First-principles data

hexagonal V-Co compound VCo3 (P6_3/mmc, hexagonal) | B3LYP | site-resolved spin magnetic moment of V: 2.33 μB | site-resolved spin magnetic moment of Co: 1.90 μB
tetragonal vanadyl molybdate (VMoO5) (P4/n, tetragonal) | revTPSS | site-resolved spin magnetic moment of V: 0.61 μB; vs experimental value: ordered moment 0.41 μB (for V, 2 K, neutron powder diffraction)